ensemble Monte Carlo (on r2SCAN's valleys corrected by HSE06) run on monoclinic Al2Zn3Se6 (No. 5), bands: hse06, direction: fastest, kelvin: 300, field: 100, length: 50 finished: maximum electron drift velocity = 1.68 10⁷ cm/s, electric field to reach 90% of the maximum electron drift velocity = 33 kV/cm, threshold field E_th for peak electron velocity = 44 kV/cm, (v_peak − v_d(2E_peak))/v_peak for electrons = 30 %, electron drift velocity at 100 kV/cm = 1.10 10⁷ cm/s, mean electron energy ⟨E⟩ (F = 100 kV/cm) = 0.594 eV
r²SCAN run on rhombohedral ditin trioxide (No. 148), (0001) slab finished: surface formation energy = 0.03 J/m^2
r²SCAN run on TiP-type zirconium monophosphide finished: 300 K resistivity of 8-nm-wide square nanowires from r2SCAN, corrected for spin-orbit interaction where applicable = 45.6 uOhm cm, Drude relaxation time at 300 K = 16.3 fs, ρ_ph(77 K) from Ziman's formula (r2SCAN, with any SOC correction) = 3.41 uOhm cm, intraband plasma energy at the r2SCAN level = 3.21 eV, (1/ρ)(dρ/dT) of the phonon-limited resistivity at 300 K in r2SCAN with any SOC correction = 0.387 % per K, ρ_max/ρ_min over directions (r2SCAN, SOC-corrected where applicable) = 1.74
HSE run on monoclinic HgAgS (No. 12) finished: volume = 26.0 Å3/atom
r²SCAN run on sulvanite copper niobium sulfide (No. 215) finished: volume = 20.6 Å3/atom [experiment: volume 20.80 Å³/atom (294 K, diffraction)]
Boltzmann equation in the hybrid HSE06 run on monoclinic Al2Cu2SeS3 (No. 5) finished: HSE06 BTE fraction of phonon thermal conductivity arising from intermode tunneling at 300 K = 2.10 %, max/min LTC anisotropy at 300 K (DFT-HSE06 + BTE) = 1.11, lattice thermal conductivity along the least conductive direction at 300 K (BTE, HSE06) = 5.24 W/m-K, avg. phonon linewidth/frequency (300 K, BTE, HSE06) = 2.61 %, orientation-averaged phonon thermal conductivity at 300 K calculated with the HSE06 hybrid functional = 5.55 W/m-K
r²SCAN run on SnSb2Te4 (R-3m), (0001) surface finished: ionisation energy = 5.08 eV
r2SCAN+rVV10 run on orthorhombic CuLaBaSe3 (No. 62), (100) slab (remark: perhaps lowered by a distortion) finished: surface formation energy = 0.73 J/m^2
optB86b-vdW run on beta-strontium imide finished: volume = 13.7 Å3/atom
HSE run on AgAsO2 (Pbca) finished: calculated lowest direct bandgap = 3.19 eV
r²SCAN run on Ru3Sn7 (Im-3m) finished: volume = 20.7 Å3/atom [experiment: volume 20.46 Å³/atom (293 K, diffraction)]
r²SCAN run on orthorhombic Zn10LaCa (No. 47) finished: B_0 = 77 GPa
HSE run on trigonal Zn7CaO8 (No. 156) finished: crystallographic density D_x = 5.19 g/cm3, formation energy ΔE_cp relative to the most competing phases = 35 meV per atom
r2SCAN+U with independent particles and r2SCAN+U's gap, at 589 nm run on tetragonal Mo4GdNa5O16 (No. 88) finished: refractive-index anisotropy Δn at 589 nm (when below the direct energy gap) = 0.006, refractive index n at 589 nm (below the direct band gap) = 2.05
r2SCAN+rVV10 run on β-gallium oxide hydroxide finished: E_f = -1.77 eV per atom [experiment: GaO(OH) (Pnma): formation enthalpy -1.827 eV/atom (powder, from solubility measurements and heat-capacity entropy)]
Boltzmann equation in r2SCAN, with Hf's mass set to 91.2 run on monoclinic hafnium zirconate (No. 14), temperature: 300, grain: 20, mass of: Hf, mass: 91.2 finished: direction-averaged κ_L (20 nm grains, 300 K, r²SCAN phonon BTE, one element's mass changed) = 7.36 W/m-K
r²SCAN run on cubic InTh3 (No. 221) finished: E_f = -0.22 eV per atom
r2SCAN+rVV10 run on CaGe2O5 (P-1) finished: crystallographic density D_x = 4.90 g/cm3, formation energy ΔE_cp relative to the most competing phases = 7 meV per atom, cohesive energy E_c = 5.42 eV per atom [experiment: CaGe2O5 (phase not stated): density 4.86 g/cm³]
anisotropic Eliashberg theory in r2SCAN run on monoclinic Al4Mo (No. 8) finished: anisotropic Migdal–Eliashberg critical temperature T_c (r²SCAN, SOC-corrected where applicable) = 0.6 K
r²SCAN run on tetragonal Zn3Ca5 (No. 140) finished: E_f = -0.19 eV per atom
r²SCAN run on Ga2SiTe (P-4m2) finished: B_0 = 58 GPa
r²SCAN run on triclinic SnZr3O8 (No. 2) finished: volume = 11.8 Å3/atom
the Wannier-Mott model (on r2SCAN's masses and permittivity) run on cubic Cd3MgS4 (No. 215) (remark: by the Wannier-Mott model) finished: calculated electron–hole binding energy counted in the optical gap E_opt = 0.08 eV
r²SCAN run on orthorhombic Ni2Fe7 (No. 69) finished: calculated bandgap = 0.00 eV
Boltzmann equation in r2SCAN+U, with O's mass set to 51 run on orthorhombic vanadium(II) oxide (No. 59), temperature: 300, mass of: O, mass: 51.0 (remark: without scattering by spins) finished: directionally averaged κ_L at 300 K from the r2SCAN+U phonon BTE with one element's mass altered = 68.81 W/m-K, largest principal value of the r2SCAN+U BTE lattice thermal conductivity tensor at 300 K after mass substitution on one element = 82.19 W/m-K, lattice thermal conductivity along the least conductive direction at 300 K (BTE, r2SCAN+U, atomic mass of one element modified) = 61.30 W/m-K, κ_L,max/κ_L,min at 300 K with the mass of one element modified (r²SCAN+U, BTE) = 1.34, r2SCAN+U BTE mean phonon thermal conductivity κ_ph at 300 K with no isotope disorder and the mass of one element substituted = 69.41 W/m-K, r²SCAN+U phonon BTE thermal conductivity in the a direction at 300 K with a modified mass for one atomic species = 82.19 W/m-K
r²SCAN run on orthorhombic Au3Pd5 (No. 65) finished: crystallographic density D_x = 14.69 g/cm3, formation energy ΔE_cp relative to the most competing phases = 10 meV per atom, cohesive energy E_c = 3.92 eV per atom, DOS at the Fermi level = 1.01 per eV per atom
r²SCAN run on Ga2AlAs3 (I-4m2) finished: calculated bandgap = 1.39 eV
r²SCAN run on trigonal Bi2Sc3Se (No. 164) finished: ratio of the second-largest to the largest principal plasma energy = 1, solar-weighted absorptance of a planar surface = 55 %, luminous transmittance in daylight (10 nm film) = 32 %, plasmonic FOM (−Re ε/Im ε) at 633 nm = 0.00, 633 nm reflectivity = 45 %, difference in reflectivity between polarization directions at a wavelength of 633 nm = 4 points
a Pourbaix diagram (r2SCAN, with tabulated energies of ions and oxides) run on tetragonal Ga2ZnTi (No. 123), pH: 7 finished: ΔG_pbx (pH 7, 1.23 V) = 5.41 eV per atom, proportion of atoms other than O and H forming aqueous or gaseous species at 1.23 V and pH 7 = 0.00 %, V(O-containing solid products)/V(parent) at pH 7, E = 1.23 V = 1.7
r²SCAN run on cubic WNb3 (No. 225), (110) slab finished: work function Φ = 4.59 eV
phonons at Γ and the response to a field (r2SCAN+rVV10) run on triclinic Nb2Se9 (No. 2) finished: static dielectric constant used in AMSET = 12.7, effective POP energy = 12 meV
r²SCAN run on CoOs3 (Pm-3m), (111) surface, no spin finished: surface formation energy = 2.62 J/m^2